Simulation summary

| Compound | Symmetry | System | Functional | Remark | Result | experiment |
|---|---|---|---|---|---|---|
| tetragonal NbCs3F8 | I-42m | - | r2SCAN meta-GGA | - | maximum electromechanical coupling coefficient k_t² 1.0 %; maximum longitudinal piezoelectric coefficient d33 9.8 pC/N; largest e33 over all crystal orientations 0.18 C/m²; maximum effective transverse piezoelectric coefficient e31,f 0.25 C/m²; maximum longitudinal piezoelectric voltage coefficient 130.5 mV m/N; maximum piezoelectric energy-harvesting FOM (e31,f)²/(ε_0ε_r) 0.8 GPa | - |
| Na2GaAlSi2O8 | P21 | - | r2SCAN meta-GGA | - | static εr 8.1 | - |
| MnCoCuGe2 | Pmma | - | r²SCAN, from the Fermi surface | - | average plasma frequency ωp 3.47 eV | - |
| orthorhombic Ag2SrGeSe4 | I222 | - | HSE06 hybrid DFT | - | calculated bandgap 0.73 eV | - |
| 3R-ZrCl2 | R3m | - | r2SCAN meta-GGA | - | conduction-band density of states effective mass 2.75 mₑ; lightest principal electron mass 0.82 mₑ; electron effective mass in the heaviest direction 0.94 mₑ; vertical energy gap from the conduction band edge to the next band up 1.06 eV; density of states effective mass of holes mdh 3.33 mₑ; smallest principal effective mass of holes 0.47 mₑ | - |
| cubic SnLaLi | F-43m | - | r2SCAN meta-GGA | - | ΔEf -0.60 eV/atom | - |
| trigonal CaHSeI | P3m1 | - | G0W0@r²SCAN (with r²SCAN's spin-orbit coupling added) | - | calculated minimum direct band gap (G0W0+SOC) 5.84 eV; calculated direct QP gap minus fundamental QP gap (G_0W_0, SOC included) 0.11 eV | - |
| tetragonal NiTiCs2H6 | P4/mmm | - | r²SCAN+rVV10 | the magnetic order is undecided | largest local moment 0.55 Bohr magnetons; spontaneous magnetization 0.10 T; absolute spin polarisation at the Fermi level 16 %; energetic preference for ferromagnetism over the lowest-lying alternative ordering 0.0 meV per magnetic atom | - |
| monoclinic TlBrF4 | P21/c | - | r²SCAN+rVV10 | - | theoretical density 5.76 g/cm³; formation energy with respect to competing phases 119 meV atom⁻¹; cohesion energy 2.70 eV/atom | - |
| tetragonal TiSiS | P4/nmm | - | isotropic Eliashberg theory in PBEsol | - | superconducting transition temperature from isotropic Eliashberg theory 0.0 K | - |
| tetragonal Bi4Sr3I2 | I4/mmm | - | r²SCAN, from the optical spectrum | - | free-carrier plasma energy 5.68 eV | - |
| orthorhombic ZnLi2GeO4 | Pmn21 | temperature: 300 | Boltzmann equation in PET-MAD, on a structure that the potential relaxed and DFT didn't | - | fractional contribution of the wave-like channel to κph at T = 300 K from the BTE using a machine-learning potential (MLP) 1 %; 4-phonon scattering normalised by total scattering for heat-transporting modes at 300 K (phonon Boltzmann equation, MLFF) 5 %; MFP below which phonons contribute 50% of κ_lat at 300 K (ML potential, BTE) 75.6 nm | - |
| orthorhombic NbInO2Cl2 | Amm2 | - | vdW-DF-cx | - | net magnetization 0.00 Bohr magnetons per atom | - |
| Li4H3F | P3m1 | - | HSE06 hybrid DFT | - | calculated bandgap 5.45 eV | - |
| La5Sn3C | P63/mcm | - | r²SCAN+rVV10 | - | ΔEf -0.77 eV/atom | - |
| orthorhombic NbON | Pmmn | - | HSE06 hybrid DFT | - | calculated smallest direct gap 1.95 eV | NbON (P21/c): optical gap 2.1 eV (at an unstated temperature, on a film) |
| rhombohedral KGeAs | R3m | - | r2SCAN meta-GGA | - | calculated bandgap 0.73 eV | - |
| hexagonal SrCs2P6 | P6/m | - | r²SCAN+rVV10 | - | theoretical density 3.30 g/cm³; formation energy with respect to competing phases 6 meV atom⁻¹; cohesion energy 3.46 eV/atom | - |
| 3C-AlN | - | - | HSE06 hybrid DFT | - | calculated smallest direct gap 5.55 eV | AlN (F-43m): smallest direct gap 5.93 eV (film, spectroscopic ellipsometry) |
| orthorhombic K2SiAs2 | Ibam | - | r²SCAN+rVV10 | - | theoretical density 2.94 g/cm³; formation energy with respect to competing phases -87 meV atom⁻¹; cohesion energy 3.14 eV/atom | - |
| cubic PbBr2 | Fm-3m | - | HSE06 hybrid DFT | - | calculated smallest direct gap 3.89 eV | PbBr2 (Pnma): band gap 4.23 eV (from exciton spectrum) |
| hexagonal ScCsO2 | P63/mmc | - | r²SCAN+rVV10 | - | atomic volume 15.9 Å³ per atom | - |
| tetragonal MoHfSi | P4/nmm | - | r2SCAN meta-GGA | - | ΔEf -0.61 eV/atom | - |
| Hg3PtSe2F6 | P-3m1 | - | r²SCAN+D4 | - | atomic volume 19.6 Å³ per atom | - |